PBE run on hexagonal La2O3 (P-3m1) finished: volume = 16.7 Å³ per atom; vs experimental value: La2O3 (Ia-3): volume = 18.62 Å³/atom (diffraction)
PBE+U run on Pb3Hf2TiO9 (P3m1) finished: volume = 14.1 Å³ per atom
GFN1-xTB (tight binding) run on Al4As3P (P-43m) finished: bulk modulus = 68 GPa
vdW-DF-cx run on TaNO (C2/m) finished: formation energy = -2.23 eV per atom
PET-OMat-S (machine-learned potential) run on YAlO3 (R-3c), (11-20) surface, 7.9 Å film finished: surface energy = 1.21 J/m²
r2SCAN run on Nb3B2 (P4/mbm), W incorporated on the Nb sublattice (6-fold site), substitution level 1/18 finished: density of states within about 0.4 eV of the Fermi level = 0.278 states/eV per atom
PBE+D3 run on monoclinic GaAlO3(100) surface, film thickness 17.5 Å finished: ionization energy = 6.87 eV
PBEsol run on Ga3PAs2(100) surface (I-4m2), film thickness 5.9 Å finished: surface energy = 0.79 J/m²
PET-MAD-S 1.6 (machine-learned potential) run on TaWN2 (Pmm2) finished: volume = 10.4 Å³ per atom
PBE run on γ-copper(I) chloride(110) surface, film thickness 11.2 Å finished: ionization energy = 5.62 eV
PET-OMat-S (machine-learned potential) run on NiRu3Si8 (Pm-3m) finished: transverse speed of sound in a polycrystal = 3.046 km/s, elastic Debye temperature = 415.4 K
PBE run on theta-Al2O3 (C2/m), (110) surface, 8.6 Å film finished: electron affinity = 3.28 eV; vs experimental value: Al2O3 (phase not stated): electron affinity = 1.92 eV
HSE06@PBE run on InAl2N3(11-20) surface (P3m1), film thickness 6.5 Å finished: theoretical smallest direct gap = 2.250 eV
PET-MAD-S 1.6 (machine-learned potential) run on HfTi2N3 (Immm), neutral N monovacancy (site 1 of 2), 30-atom cell, chemical potentials of the pure elements finished: formation energy = 2.88 eV
PBEsol run on NaCl-type gadolinium antimonide finished: density of states within about 0.4 eV of the Fermi level = 0.333 states/eV per atom, spin polarisation near the Fermi level = -41.58 %, largest spin moment on one atom = 6.952 μB
PBE run on rutile HfO2 (P42/mnm), (001) surface, 6.4 Å film finished: ionization energy = 6.49 eV
r2SCAN run on Ge2Si3 (Cm), As incorporated on the Si sublattice (site 4 of 6), substitution level 1/18 finished: substitution energy = 0.63 eV
PBE+D3(BJ) run on L12 LaPb3 (Pm-3m) finished: formation energy = -0.50 eV per atom; vs experimental value: formation enthalpy = -206 kJ/mol (AuCu3 type, 298 K, calorimetry)
PBE0@PBE run on zinc oxide(110) surface (F-43m), film thickness 9.8 Å finished: electron affinity = 4.48 eV; vs experimental value: ZnO (P63mc): electron affinity = 4.5 eV
PBE run on 4H-SiC (P63mc) finished: lattice constant a = 3.099 Å, lattice constant c = 10.15 Å, density = 3.157 g/cm³, mean distance to the nearest neighbour = 1.897 Å, shortest distance between two atoms other than H = 1.896 Å; vs experimental value: a = 3.08 Å (4H, may contain about 1 at% Al, X-ray diffraction), density = 3.2 g/cm³ (4-layer polytype, ceramic, sintered, mixed 4H/6H, powder with 1.69 wt% O)
PBE run on Si2CGe(100) surface (P-4m2), film thickness 15.6 Å finished: density of states within about 0.2 eV of the Fermi level = 0.111 states/eV per atom
PBEsol run on lithium calcium silicate (I-42m), Ge incorporated on the Si sublattice, substitution level 1/4 finished: lattice constant a = 5.047 Å, lattice constant c = 6.481 Å, mean distance from the doped site to its 4 nearest neighbours = 1.762 Å, change in volume per atom = 1.529 %
PET-OMAD-S (machine-learned potential) run on Ta2Nb3WC6 (C2/m) (remark: without LO-TO splitting) finished: highest zone-center phonon = 683 cm⁻¹
MACE-MPA-0 (machine-learned potential) run on Cu2Al3(10-10) surface (P-3m1), film thickness 7.2 Å finished: surface energy = 1.31 J/m²
MACE-MPA-0 (machine-learned potential) run on WMoN2 (P3m1), neutral Mo monovacancy (site 1 of 2), 32-atom cell, chemical potentials of the pure elements finished: formation energy = 0.84 eV
PBEsol run on zinc-blende mercury telluride finished: volume = 34.6 Å³ per atom; vs experimental value: volume = 33.50 Å³/atom (diffraction)
r2SCAN run on Hf3NiSi4 (Pm) finished: formation energy = -0.57 eV per atom
MACE-MPA-0 (machine-learned potential) run on Mg2SnSiO6 (R3) finished: bulk modulus = 155 GPa
PBEsol run on La2YSe3 (Immm) finished: volume = 25.8 Å³ per atom
PET-MAD-S 1.6 (machine-learned potential) run on half-Heusler ScAuSn(110) surface, film thickness 11.3 Å finished: surface energy = 1.40 J/m²
PBEsol run on rock-salt TiN (Fm-3m), (110) surface, 7.4 Å film finished: theoretical band gap = 0.00 eV; vs experimental value: bulk TiN (rock-salt (B1), Fm-3m): band gap = 0 eV (a metal, no gap)
HSE06@PBE run on Al6P3Sb2As(100) surface (C2), film thickness 6.1 Å finished: ionization energy = 5.73 eV